Simulation summary

cubic TiTaWGa intermetallic (space group F-43m, #216) | rSCAN (remark: doubtful: the average over energy may be far from the value at the Fermi level itself, and can even change the other way) | density of electronic states g(E) within roughly 0.2 eV on either side of the Fermi level: 0.363 states/eV per atom
HfRuRhAl (space group F-43m) | r2SCAN | cell volume per atom: 15.1 A^3/atom
hexagonal CdTi$_{5}$ intermetallic (space group P-6m2, #187), pressure: 10 GPa | LDA | cell volume per atom: 15.6 A^3/atom
trigonal Cu$_{2}$In$_{2}$Sn intermetallic (space group P-3m1, #164) | PBEsol | lowest zone-center optical phonon frequency (negative if imaginary): 60.30 cm⁻¹
tetragonal MnIn intermetallic (space group P4/mmm, #123) | PBEsol | magnetic moment per atom: 1.39 Bohr magnetons per atom
TaSiC2 (space group R3m) | LDA | formation energy from the elements: 0.10 eV/atom
cubic ZrTiFe$_{4}$ intermetallic (space group F-43m, #216) | PBEsol (remark: doubtful) | magnetic moment per atom: 0.92 Bohr magnetons per atom
triclinic CsGeSe$_{3}$ (space group P-1, #2), fixed CsSnSe$_{3}$ cell | PBEsol | lowest zone-center optical phonon frequency (negative if imaginary): 35.26 cm⁻¹
cubic Rh$_{7}$In intermetallic (space group Fm-3m, #225) | HSE06 | incompressibility: 256 GPa
Mg2HgZnTe4 (space group P-4m2) | PET-MAD-S 1.6 (machine-learned potential) | lowest zone-center optical phonon frequency (negative if imaginary): 29.02 cm⁻¹ | average κ$_{L}$ at 300 K: 2.615 W m-1 K-1 | κ$_{lat}$ ⊥ c at 300 K: 3.173 W m-1 K-1 | κ$_{L}$ along the c axis at 300 K: 1.499 W m-1 K-1 | average κ$_{L}$ at 300 K (isotopically pure): 2.685 W m-1 K-1
tetragonal CsNa$_{2}$SbO$_{4}$ (space group I-42m, #121) | SevenNet-0+D3(BJ) (machine-learned potential) | formation energy from the elements: -1.68 eV/atom
La2AsTe (space group P4/mmm) | PBEsol | cell volume per atom: 30.6 A^3/atom
rhombohedral Zr$_{3}$N$_{4}$ (zirconium nitride) (space group R-3m, #166), under biaxial strain of -1.6% in the (0001) plane | DD-RSH-CAM | calculated energy band gap: 1.80 eV [experiment: unstrained Zr3N4 (cubic (c-Zr3N4), I-43d): band gap = 1.6 eV]
cubic In$_{3}$VSe$_{4}$ (indium vanadium selenide) (space group I-43m, #217) | LDA | formation energy from the elements: -0.41 eV/atom
trigonal TlCdRhF$_{6}$ (thallium cadmium rhodium fluoride) (space group P312, #149) | HSE06 (remark: doubtful: two programs disagree under PBEsol) | lattice parameter c: 5.976 angstrom
tetragonal ScAsO$_{4}$ (space group I4$_{1}$/a, #88) | MACE-MPA-0 (machine-learned potential) | second-order elastic constant C$_{44}$: 37.67 GPa | largest normal-mode wavenumber at the simulation cell's Brillouin-zone center: 754.7 cm⁻¹ | VRH Poisson's ratio: 0.334 | aggregate compressional wave velocity V$_{P}$: 7.010 km s⁻¹ | polycrystalline shear wave velocity: 3.502 km s⁻¹ | Debye temperature (elastic): 529.0 K
Nb2CrZn (space group P4/mmm) | PET-OMat-S (machine-learned potential) (remark: without LO-TO splitting) | highest-frequency Γ mode without LO–TO splitting: 263 cm⁻¹
tetragonal SiS$_{2}$ | TM | cell volume per atom: 21.3 A^3/atom [experiment: volume = 21.34 Å³/atom (diffraction)]
monoclinic Mo$_{3}$SiGe$_{5}$ (space group C2, #5) | MACE-MPA-0 (machine-learned potential) | incompressibility: 186 GPa
orthorhombic Ca$_{2}$SnO$_{4}$ (calcium tin oxide) (space group Pbam, #55) | PBEsol+D3(BJ) | formation energy from the elements: -2.76 eV/atom
monoclinic Hf$_{2}$S$_{3}$Se (space group Pm, #6), -2.25% (100) biaxial strain, out-of-plane dimension fixed | r2SCAN+D3(BJ) | calculated energy band gap: 0.79 eV
rhombohedral Ca$_{2}$Co$_{3}$Cu intermetallic (space group R-3m, #166), fixed Ca$_{2}$Co$_{3}$Au cell | WC | density of electronic states g(E) within roughly 0.2 eV on either side of the Fermi level: 0.810 states/eV per atom | degree of spin polarisation around E$_{F}$: -52.78 % | maximum local spin moment: 1.443 μ_B
hexagonal Ta$_{2}$Mo$_{3}$N$_{5}$ (tantalum molybdenum nitride) (space group P-6m2, #187) | HSE06 | calculated energy band gap: 0.00 eV
triclinic CuAl$_{2}$SeTe$_{3}$ (space group P1, #1) | LDA (remark: doubtful: it includes the strain energy of another functional's geometry) | formation energy from the elements: -0.35 eV/atom
cubic MgIn$_{3}$ intermetallic (space group Pm-3m, #221) | HSE06 (remark: doubtful) | average Fermi velocity: 14.01 10⁵ m/s
WIr2 (space group Cmcm) | LDA | density of electronic states g(E) within roughly 0.2 eV on either side of the Fermi level: 0.582 states/eV per atom
trigonal Se (space group P3$_{1}$21, #152), under biaxial strain of +3% in the (0001) plane | PET-OMat-S+D3(BJ) (machine-learned potential) | strain-induced change in total energy: 4.209 meV/atom | ⟨σ$_{∥}$⟩ (tension positive): 0.853 GPa
monoclinic Zn$_{5}$Se$_{4}$Te (space group C2/m, #12) | r2SCAN | average Zn-site bond length (6 nearest neighbors): 2.726 angstrom
orthorhombic Na$_{2}$LiTlI$_{4}$ (sodium lithium thallium iodide) (space group Cmmm, #65) | PET-MAD-S 1.6+D3(BJ) (machine-learned potential) | isotropic shear modulus μ (Hill approximation): 9.33 GPa | modulus of elasticity (Hill average): 24.09 GPa | largest normal-mode wavenumber at the simulation cell's Brillouin-zone center: 204.3 cm⁻¹ | VRH Poisson's ratio: 0.291 | aggregate compressional wave velocity V$_{P}$: 2.565 km s⁻¹ | polycrystalline shear wave velocity: 1.391 km s⁻¹
Ar (space group Pm-3n), at 3 GPa | rVV10 | cell volume per atom: 27.6 A^3/atom
tetragonal CaPd$_{2}$Zn$_{2}$ intermetallic (space group I4/mmm, #139) | LDA | formation energy from the elements: -0.53 eV/atom
Ge5SSe3Te (space group R3m) | HSE06 | formation energy from the elements: -0.13 eV/atom